First-principles data

## Rh4NiCu (P3m1)
SCAN results
remark: doubtful: the cell isn't fully relaxed
DOS within ~0.2 eV of E$_{F}$: 1.164 states/eV per atom
electron spin polarization in an energy window around E$_{F}$: -3.86 %
maximum local spin moment: 1.006 μB

## cubic Sr$_{3}$NiO$_{4}$ (Pm-3m)
MACE-MPA-0 (machine-learned potential) results
remark: not the ground state
volume per atom: 15.9 A^3/atom

## monoclinic Mg$_{4}$HgPbSe$_{4}$Te$_{2}$ (Cm)
DD-RSH-CAM results
computed direct band gap: 2.339 eV

## tetragonal RbMgCuTe$_{2}$ (I-4m2), uniaxial strain ∥ [110]: +1%
OFR2 results
computed direct band gap: 1.919 eV

## monoclinic Au$_{2}$Al$_{2}$SeS$_{3}$ (C2)
HSEsol results
computed direct band gap: 2.546 eV

## PbCaFeN2 (C2/m)
HSE06 results
maximum local spin moment: 2.668 μB

## hexagonal InCuAl$_{2}$O$_{4}$ (P-6m2)
PBEsol results
volume per atom: 10.8 A^3/atom

## Hg4Zn3Se2Te5 (R3m)
PET-OMat-S (machine-learned potential) results
volume per atom: 32.0 A^3/atom

## Cs2SrSe2O8 (R-3m)
SevenNet-l3i5 (machine-learned potential) results
formation enthalpy: -1.53 eV per atom

## tetragonal Sr$_{2}$Pt$_{3}$CdSb$_{4}$ (P-4m2)
PET-OMat-S (machine-learned potential) results
lowest zone-center optical phonon frequency (negative if imaginary): -39.83 cm⁻¹

## rhombohedral Cd$_{2}$AlBiO$_{6}$ (R3)
HSE06 results
computed energy gap: 1.98 eV

## triclinic C$_{14}$H$_{12}$N$_{2}$O$_{4}$ (P-1)
r²SCAN+D3(BJ) results
remark: doubtful: two programs disagree under rVV10
orientationally averaged effective hole mass (harmonic average): 3.737 m0

## rhombohedral PbSrPBr (R3m)
HSE06 results
computed energy gap: 1.97 eV

## Al4As3Sb (I212121)
PBEsol results
threshold energy for strong absorption (10 per micrometer): 2.298 eV
optical reflectance for 589 nm light: 36.72 %
refractive index n (λ = 589 nm): 4.058
optical constant k at λ = 589 nm: 0.263
refractive index n (λ = 193 nm): 1.003
optical constant k at λ = 193 nm: 2.463

## ω-Ti
HSE12s results
computed energy gap: 0.00 eV
experimental value: Ti (P63/mmc): band gap = 0 eV (a metal, no gap)

## monoclinic Sn$_{3}$Ge$_{2}$Si$_{7}$ (Cm), uniaxial strain ∥ [001]: +2.4%
PET-OMat-S (machine-learned potential) results
volume per atom: 24.5 A^3/atom

## rhombohedral Ca$_{3}$TeO$_{6}$ (R-3)
HSE12s results
volume per atom: 13.1 A^3/atom

## tetragonal La$_{2}$Rh$_{4}$FeSb$_{3}$ (P-4m2)
r2SCAN results
density: 8.864 g/cm^3
mean NN distance: 2.744 Å
lattice parameter along the a axis: 4.415 Å
unit-cell parameter c: 10.67 Å
mean distance between the Sb site and its first-shell neighbors: 2.609 Å

## AlGaPSb (Pm)
r2SCAN results
lattice parameter along the a axis: 6.719 Å
b-axis length: 4.090 Å
unit-cell parameter c: 7.115 Å
density: 4.237 g/cm^3
mean NN distance: 2.440 Å
conventional unit-cell parameter β: 90.18 °

## hexagonal ScTaPt$_{4}$Ga$_{2}$ (P-6m2), at 9 GPa
PBEsol results
volume per atom: 15.7 A^3/atom

## TeOI2 (Pmmn)
r²SCAN+D3(BJ) results
volume per atom: 33.2 A^3/atom

## Pd2Cu13 (P-1), +1.5% biaxial strain in the (001) plane
HISS results
computed energy gap: 0.00 eV

## monoclinic BaHfSb$_{2}$O$_{8}$ (C2/m), (001) in-plane biaxial strain of +1.5%, no out-of-plane cell relaxation
LMBJ results
remark: doubtful
orientationally averaged effective hole mass (harmonic average): 7.090 m0

## monoclinic MgAg$_{2}$MnO$_{4}$ (P2/m), (001) in-plane biaxial strain of -1.5%
MACE-MPA-0 (machine-learned potential) results
energy relative to the unstrained structure: 4.007 meV per atom
⟨σ$_{∥}$⟩ (tension positive): -3.551 GPa